{"compound": "θ-TaN", "method": "LAK", "volume per atom [Å³ per atom]": 11.1, "experimental value": "volume = 10.78 Å³/atom (diffraction)"}
{"compound": "InAl2As2Sb", "space_group": "Imm2", "system": "-2% uniaxial strain along [001]", "method": "DFT (PBEsol)", "volume per atom [Å³ per atom]": 26.4}
{"compound": "Ti2NbN3", "space_group": "#71", "method": "vdW-DF-cx", "volume per atom [Å³ per atom]": 9.9}
{"compound": "cubic SrZrO3", "space_group": "Pm-3m", "system": "at 4.5 GPa", "method": "DFT (r2SCAN)", "volume per atom [Å³ per atom]": 13.9, "experimental value": "SrZrO3 (Pnma) at ambient pressure: volume = 13.79 Å³/atom (diffraction)"}
{"compound": "TiWO5", "space_group": "I4mm", "system": "at 4 GPa", "method": "DFT-LDA", "volume per atom [Å³ per atom]": 16.6}
{"compound": "Sc2GaAl2As5", "space_group": "#44", "method": "SevenNet-0 (machine-learned potential)", "volume per atom [Å³ per atom]": 25.4}
{"compound": "MgBi2", "space_group": "#191", "method": "DFT (PBE)", "volume per atom [Å³ per atom]": 30.5}
{"compound": "IrCo2Pt", "space_group": "#12", "method": "PET-OMat-S (machine-learned potential)", "volume per atom [Å³ per atom]": 13.3}